DFT results

PBEsol run on Mg4SeTe3 (space group R3m), Br substituting for Se, 1 in 4 (remark: doubtful) finished: M_tot per cell = 0.342 Bohr magnetons, maximum local spin moment = 0.011 Bohr magnetons
TPSS run on Sr2RuH6 (space group Fm-3m), (110) surface, 5.3 Å film finished: electron affinity (EA) = 1.5 eV
PBEsol run on CeRuAsO (space group P4/nmm), (101) face, 10.8 Å thin film finished: surface energy γ = 1.7 J/m^2
HSE06 run on Ca3Pt8In (space group R3m), Zn on the In site, site fraction 1/4 finished: electronic density of states near the Fermi level (within about 0.4 eV) = 0.377 states/eV per atom
r²SCAN run on TiRuFeAl (space group F-43m), (110) face, 4.2 Å thin film (remark: doubtful) finished: surface energy γ = 2.2 J/m^2
r²SCAN run on Al7P5As2 (space group R3m), neutral Al self-interstitial, 56-atom simulation cell (remark: doubtful: the moment doesn't fit the electron count, so bands are partly filled on this k-mesh) finished: M_tot per cell = 0.736 Bohr magnetons, maximum local spin moment = 0.040 Bohr magnetons
PBEsol run on Cd6SSe4Te (space group Cm), neutral S-on-Se antisite (site 1 of 4), 36-atom cell, μi = μi(pure element) finished: formation enthalpy = -0.1 eV
PBEsol run on Ca3InO (space group P63/mmc), (11-20) surface, 13.7 Å film finished: electronic density of states near the Fermi level (within about 0.2 eV) = 0.688 states/eV per atom
r²SCAN run on RuAgCu2, (11-20) film, about 8 Å thick, with Rh for the outermost Ag finished: electronic density of states near the Fermi level (within about 0.2 eV) = 0.800 states/eV per atom
LDA run on ZrW2MoS8 (space group Pmm2) finished: electronic density of states near the Fermi level (within about 0.4 eV) = 0.286 states/eV per atom
MACE-MPA-0 (machine-learned potential) run on germanium(IV) selenide (GeSe2) (space group Fdd2) finished: volume per atom = 29 A^3/atom
MS-B86bl run on Ta2Pd9Te (space group P4/mmm), neutral O interstitial defect, 24-atom simulation cell finished: electronic density of states near the Fermi level (within about 0.4 eV) = 0.429 states/eV per atom
WC run on ScPd5Ag2 (space group I4/mmm), (100) face, 6.0 Å thin film (remark: doubtful: it includes the strain energy of another functional's geometry) finished: surface energy γ = 1.7 J/m^2
HSE06 run on Ga3Al2B3P8 (space group P222), neutral B vacancy (site 3 of 3), 32-atom simulation cell finished: calculated largest Eg near the Fermi energy = 0.595 eV, calculated HOMO-LUMO energy gap ΔEHL = 0.000 eV
r²SCAN run on Ta3TiC2Sn2 (space group P3m1) finished: volume per atom = 15 A^3/atom
HSE06 run on EuAu2Ge2 (space group I4/mmm), (100) face, 6.6 Å thin film (remark: doubtful: it includes the strain energy of another functional's geometry) finished: surface energy γ = 0.9 J/m^2
WC run on Zr2Pt3NiSi4 (space group P-4m2), neutral Si vacancy (site 2 of 3), 40-atom simulation cell finished: electronic density of states near the Fermi level (within about 0.4 eV) = 0.493 states/eV per atom
LDA run on GeTe (space group P4/m), (110) surface, 13.8 Å film finished: work function Φ = 4.7 eV; vs observed: GeTe (R3m): work function = 4.8 eV (2e+20 carriers per cm³, p-type, from Al-Al2O3-GeTe junction, tunnelling)
r2SCAN+SOC run on Zr2Sb (space group I4/mmm) finished: electronic density of states near the Fermi level (within about 0.4 eV) = 0.642 states/eV per atom
r²SCAN run on ZrAuIn (space group P-62m) finished: a = 7.199 angstrom, unit-cell parameter c = 4.141 angstrom, D_calc = 10.80 g/cm³, avg. NN distance rNN = 2.800 angstrom, minimum distance between any two atoms = 2.709 angstrom
HSE06 run on La2NSeF (space group C2/m) finished: calculated bandgap = 3.0 eV
SCAN+rVV10 run on ZrMo2N3 (space group P63/mcm), neutral Mo-on-Zr antisite, 36-atom cell, μi = μi(pure element) (remark: doubtful: it includes the strain energy of another functional's geometry) finished: formation enthalpy = 1.9 eV
PET-OMAD-S+D3(BJ) (machine-learned potential) run on In2SnS (space group I-42d), Sb substituting for Sn, 1 in 8 finished: substitutional energy = -0.1 eV
HSE06 run on BaMgSi (space group Pnma) finished: calculated lowest direct band-gap energy E_dir = 0.417 eV
PBEsol run on Y2NiF8 (space group C2/m), (110) face, 11.0 Å thin film finished: surface energy γ = 1.0 J/m^2
r2SCAN+SOC run on Ag3Zn3Ga2 (space group C2/m), (010) surface, 8.5 Å film (remark: doubtful) finished: electronic density of states near the Fermi level (within about 0.2 eV) = 0.232 states/eV per atom
PBEsol run on Ni5InP (space group P4/mmm), neutral Ni vacancy (12-fold site), 28-atom simulation cell finished: electronic density of states near the Fermi level (within about 0.4 eV) = 0.452 states/eV per atom
r2SCAN+SOC run on wolfram (W), substitutional Pt, site fraction 1/32 finished: electronic density of states near the Fermi level (within about 0.4 eV) = 0.466 states/eV per atom
HSE06 run on Zr4IrGa (space group I422) finished: electronic density of states near the Fermi level (within about 0.4 eV) = 0.758 states/eV per atom
SOGGA11 run on Co2CuAl2 (space group R-3m) finished: electronic density of states near the Fermi level (within about 0.4 eV) = 1.086 states/eV per atom, near-EF spin polarization = -37.62 %, maximum local spin moment = 0.883 Bohr magnetons
PBEsol run on Ti4MnCo3 (space group P4/mmm) finished: a = 2.956 angstrom, unit-cell parameter c = 11.52 angstrom, D_calc = 6.985 g/cm³, avg. NN distance rNN = 2.517 angstrom, average distance between Co and its 14 nearest neighbours = 2.707 angstrom
PBEsol+D3(BJ) run on rock-salt SrO (space group Fm-3m) finished: calculated largest Eg near the Fermi energy = 3.193 eV, calculated HOMO-LUMO energy gap ΔEHL = 3.193 eV; vs observed: band gap = 5.7 eV